{"compound": "trigonal WNb3S7Se", "space_group": "P3m1, No. 156", "system": "under an applied pressure of 3 GPa", "method": "rev-vdW-DF2", "volume [Å³ per atom]": 18.4}
{"compound": "orthorhombic Sc3CoC4", "space_group": "Immm, No. 71", "lab value": "volume = 11.11 Å³/atom (293 K, diffraction)", "method": "PBEsol", "volume [Å³ per atom]": 10.8}
{"compound": "ZnAl2", "space_group": "P-3m1", "system": "-1% biaxial strain in the (0001) plane", "method": "WC", "density of states within about 0.2 eV of the Fermi level [states/eV per atom]": 0.354, "mean Fermi velocity [10⁵ m/s]": 12.69}
{"compound": "monoclinic W2S3Se", "space_group": "Cm, No. 8", "system": "-1.5% [010] uniaxial strain, lateral dimensions fixed", "method": "GFN1-xTB (tight binding)", "energy relative to the unstrained cell [meV/atom]": 2.536, "uniaxial stress, positive in tension [GPa]": -3.229}